DFT results

Our DFT code (PBE) gives the Σ5(210) symmetric tilt grain boundary of W doped with B a work of separation of 5.49 J/m², an embrittling potency of -1.03 eV per solute, a segregation energy of the least bound solute of -4.37 eV and a boundary expansion of 0.480 Å.
PBEsol barriers and modes in the five-frequency model gives Sn in Cu at 360 °C and +0.6 GPa (remark: positive pressure is hydrostatic tension) a log10 of the solute's D in cm²/s of -15.98.
r2SCAN gives a (0001) slab of BaScCu$_{4}$ (P6/mmm, hexagonal) a work function of 1.81 eV.
HSE (32% exact exchange) with Kumagai-Oba charge correction predicts that Ge in Al12Ga36N48 at +1.35% strain has a (+/−) depth of -0.497 eV and an optical ionisation energy of 1.27 eV.
r2SCAN predicts that Pr$_{3}$ZnPO$_{4}$ (R-3m, rhombohedral) has a volume of 16.9 Å³/atom.
r2SCAN+U gives AgCrO4 (Cmcm) a largest atomic moment of 0.39 μB, a magnetisation of 0.00 T and a lead of parallel spins over the best other order of -48 meV per magnetic atom.
r2SCAN, with faces that PET-OMat relaxed and DFT didn't predicts that BaPuN2 (R-3m) has a formation energy of a 5 nm particle, from slabs that a learned potential alone relaxed of -1.126 eV per atom.
HSE06 predicts that PbSnF$_{8}$ (P4/mmm, tetragonal) has a calculated least direct gap of 4.59 eV.
r2SCAN predicts that Ba$_{3}$Nd$_{8}$HgPd$_{4}$O$_{20}$ (I4/m, tetragonal) has a volume of 14.9 Å³/atom.
r2SCAN predicts that ReAlSi (P4/nmm, tetragonal) has a density of 9.89 g/cm³, an energy above competing phases of -126 meV/atom and a cohesive energy of 5.79 eV/atom.
HSE (33% exact exchange) defect energies in mass action gives SnSe with 10^18.65 sodium dopant atoms per cubic centimetre, synthesized at 300 °C with the anion share set to 1 (remark: in holes, at the solubility limit) a log10 of the doping limit per cm³ of 18.76.
Our DFT code (r2SCAN) gives NbN electrode on a HfO$_{2}$/SiO$_{2}$ gate dielectric (1.4 nm/0.87 nm) with oxygen, contact and second planes containing respectively 3 nitrogen, 4 hafnium and 1 boron a threshold voltage of -0.688 V, a channel charge of 21.5 10¹²/cm² and an effective work function of 3.52 eV.
r2SCAN predicts that Cs$_{2}$B$_{9}$C$_{2}$N$_{7}$ (Amm2, orthorhombic) has a net magnetic moment of 0.00 μB/atom.
Our DFT code (PBE) gives Ir(111)-supported Pt$_{3}$Pd at 30 °C under a pressure of 2000 Pa a lowest exchange energy with the second layer of 0.45 eV, a barrier of O + H of 0.89 eV, a barrier of OH + H of 0.31 eV and a log10 of the cleaning time in seconds of 1.86.
r2SCAN gives Tl$_{2}$CuRhCl$_{6}$ (R3, rhombohedral) a calculated least direct gap of 1.34 eV.
Measurements on BaFeO3 (Pm-3m) find a saturation moment per atom of 0.7 μB (cubic perovskite, powder, in a saturating field, magnetisation). r2SCAN+U gives cubic BaFeO$_{3}$ (Pm-3m, cubic) a net magnetic moment of 0.80 μB/atom.
r2SCAN+rVV10 gives the (0001) surface of TlScTe2 (P-3m1) an ionization energy of 3.75 eV.
r2SCAN gives Be4P6N12S (I-43m) a formation energy of -0.89 eV/atom.
HSE (32% exact exchange) gives C in Al18Ga30N48 at +2% strain an energy over the unstrained binaries of 14 meV per cation.
r2SCAN gives ErCuAs$_{2}$ (P4/nmm, tetragonal) a formation energy of -0.92 eV/atom.
r2SCAN predicts that ZrVSi (P4/nmm, tetragonal) has a formation energy of -0.81 eV/atom.
VASP (PBEsol) gives CdTe, doped with 10^19.6 cm⁻³ Na, grown at 1000 °C with anion share 1 a log10 of the holes per cm³ of 19.40 and a log10 of the compensating charge per cm³ of 18.73.
r2SCAN+rVV10 gives Cs2Ru3Rh3As5 (Imm2) a volume of 21.7 Å³/atom.
r2SCAN+rVV10 gives GaZrSe (Pnma) a formation energy of -0.92 eV/atom.